DFT results

Mn3SnN (R-3m, #166) was studied in LDA, where its total magnetic moment per atom equals 0.00 μB/atom. In experiments on Mn3SnN (perovskite, Pm-3m), the saturation moment per atom is 0.396 μB (ferromagnetic, per Mn atom). Within PBEsol, rutile SnO2 (P4_2/mnm, #136) (+2.4% biaxial strain parallel to (110), zero out-of-plane strain) is found to have a calculated electronic band gap of 0.47 eV. When unstrained SnO2 (tetragonal, P42/mnm) is measured, the band gap is 3.6 eV. HfZrO4 (P-4m2, #115) was studied in PBE, where its frequency of the lowest Γ-point optical mode (negative values denote imaginary frequencies) equals 54.29 cm⁻¹, its mean clamped-ion dielectric constant equals 5.256, its isotropically averaged refractive index n(λ → ∞) equals 2.293 and its signed birefringence (n_ε − n_ω) equals -0.139. MnNi2O4 (Fd-3m, #227) was studied in PBE (remark: not the ground state; doubtful: the cells may be in different spin or electronic states, so their differences needn't come from the stated change), where its density of states within about 0.4 eV of the Fermi energy equals 0.580 states/eV per atom. Hf3Nb2S10 (I4/mmm, #139) was studied in LDA, where its density of states within about 0.4 eV of the Fermi energy equals 0.703 states/eV per atom. Within PBEsol, orthorhombic NiGe (Pnma) is found to have a V/N of 13.1 A^3/atom. Experiment gives NiGe (Pnma) a volume of 13.40 Å³/atom (diffraction). Nb2WMoS8 (Pmm2, #25) (ε_biax = +2% in the (010) plane) was studied in r²SCAN+rVV10, where its unit cell dimension a equals 3.323 angstrom, its unit cell dimension b equals 11.98 angstrom, its c equals 5.764 angstrom, its ρ_calc equals 5.225 g/cm³, its mean NN distance equals 2.450 angstrom and its minimum distance from Mo to its nearest neighbors equals 2.442 angstrom. BaFe2C2O7 (Cmcm) was studied in PBE+U, where its largest on-site spin moment equals 3.670 μ_B. SnReS3Se (P3m1) (at 1 GPa) was studied in rVV10, where its V/N equals 21.6 A^3/atom. Within LDA, a sheet of AsSbSTe2 (remark: doubtful) is found to have an ionization potential (IP) of 5.90 eV. A sheet of HfZrSe4 (+1.2% uniaxial strain in its plane, at right angles to a shortest lattice vector) was studied in PBEsol, where its directionally averaged hole effective mass (harmonic mean) equals 0.162 m_0, its strain-induced change in total energy equals 1.078 meV per atom and its in-plane uniaxial stress (+ tensile, − compressive) equals 0.789 N/m. ScHO2 (Cmc21) (at 2 GPa) was studied in rev-vdW-DF2, where its calculated electronic band gap equals 4.40 eV.